Measurements on Ag (Fm-3m) at ambient pressure find a band gap of 0 eV (a metal, no gap). Within r2SCAN, Ag (Fm-3m) (at 1.5 GPa) is found to have a computed electronic band gap of 0.00 eV.
TiNbCN (P4/mmm) was studied in PBE, where its formation energy equals -1.08 eV per atom.